{"formula": "Bi11CmO12(SO3)6", "sg": "P1", "xc": "HSE06 hybrid DFT", "theoretical least direct gap [eV]": 3.55}
{"formula": "GdHO", "sg": "F-43m", "xc": "HSE06 hybrid DFT", "theoretical least direct gap [eV]": 4.88, "theoretical band gap with spin-orbit coupling [eV]": 4.68}
{"formula": "Ga2N4SnZn", "sg": "I-4", "xc": "HSE06 hybrid DFT", "theoretical least direct gap [eV]": 1.95}
{"formula": "Mg2BeGa4Al2Te12", "sg": "C2", "xc": "HSE06 hybrid DFT", "theoretical least direct gap [eV]": 2.34, "theoretical band gap with spin-orbit coupling [eV]": 1.91}
{"formula": "B5C2N5", "sg": "Pmma", "xc": "HSE06 hybrid DFT", "theoretical least direct gap [eV]": 1.87}
{"formula": "Li3La2As3", "sg": "P63/mcm", "xc": "HSE06 hybrid DFT", "theoretical least direct gap [eV]": 0.97}
{"formula": "S8Ta2V3", "sg": "C2/m", "xc": "HSE06 hybrid DFT", "theoretical least direct gap [eV]": 0.82}
{"formula": "O3RbSb", "sg": "Pn-3", "xc": "HSE06 hybrid DFT", "theoretical least direct gap [eV]": 3.72, "theoretical band gap with spin-orbit coupling [eV]": 3.72}
{"formula": "AsP3Sn2Zn2", "sg": "C2", "xc": "r²SCANh", "theoretical least direct gap [eV]": 1.52, "theoretical band gap with spin-orbit coupling [eV]": 1.49, "density [g/cm³]": 4.81, "energy above competing phases [meV/atom]": 3}
{"formula": "La2Pd3S4Sr", "sg": "I-42d", "xc": "HSE06 hybrid DFT", "theoretical least direct gap [eV]": 2.23}
{"formula": "Ba2Ca2MgSi2N6", "sg": "C2/c", "xc": "HSE06 hybrid DFT", "theoretical least direct gap [eV]": 3.50}
{"formula": "Lu6Te15Y4", "sg": "R-3c", "xc": "HSE06 hybrid DFT", "theoretical least direct gap [eV]": 2.01, "theoretical band gap with spin-orbit coupling [eV]": 1.46}
{"formula": "B6O18SnSr7", "sg": "R-3", "xc": "HSE06 hybrid DFT", "theoretical least direct gap [eV]": 5.74, "density [g/cm³]": 4.26, "energy above competing phases [meV/atom]": -4}
{"formula": "Se4TaTl3", "sg": "I-43m", "xc": "HSE06 hybrid DFT", "theoretical least direct gap [eV]": 2.79, "theoretical band gap with spin-orbit coupling [eV]": 2.36}
{"formula": "O3PtSr2", "sg": "Imm2", "xc": "HSE06 hybrid DFT", "theoretical least direct gap [eV]": 1.95, "theoretical band gap with spin-orbit coupling [eV]": 1.74}
{"formula": "B2O11Sn4", "sg": "P-1", "xc": "HSE06 hybrid DFT", "theoretical least direct gap [eV]": 3.15, "theoretical band gap with spin-orbit coupling [eV]": 3.03}
{"formula": "CaCs2SiTe4", "sg": "I-42m", "xc": "HSE06 hybrid DFT", "theoretical least direct gap [eV]": 2.46, "theoretical band gap with spin-orbit coupling [eV]": 2.18}
{"formula": "chalcopyrite BeP2Sn", "xc": "HSE06 hybrid DFT", "theoretical least direct gap [eV]": 1.77, "theoretical band gap with spin-orbit coupling [eV]": 1.61}
{"formula": "matlockite (PbClF)", "sg": "P4/nmm", "expt.": "band gap 5.2 eV (single crystal, reflection spectroscopy)", "xc": "r²SCAN+rVV10", "theoretical least direct gap [eV]": 3.89}
{"formula": "Al2InSb3", "sg": "P6_3mc", "xc": "r²SCAN+rVV10", "theoretical least direct gap [eV]": 1.10}
{"formula": "IrMg2O8SbSn", "sg": "C2", "xc": "HSE06 hybrid DFT", "theoretical least direct gap [eV]": 2.96, "density [g/cm³]": 6.57, "energy above competing phases [meV/atom]": 40}
{"formula": "Ba3S7Zr2", "sg": "Cmcm", "expt.": "Ba3S7Zr2 (P42/mnm): band gap 1.28 eV (single crystal, 295 K, photoluminescence peak)", "xc": "HSE06 hybrid DFT", "theoretical least direct gap [eV]": 1.78}
{"formula": "F5ILi2Sr2", "sg": "P4/nmm", "xc": "HSE06 hybrid DFT", "theoretical least direct gap [eV]": 5.28}
{"formula": "CuKS4Y2", "sg": "Cmcm", "xc": "HSE06 hybrid DFT", "theoretical least direct gap [eV]": 2.08, "theoretical band gap with spin-orbit coupling [eV]": 1.94}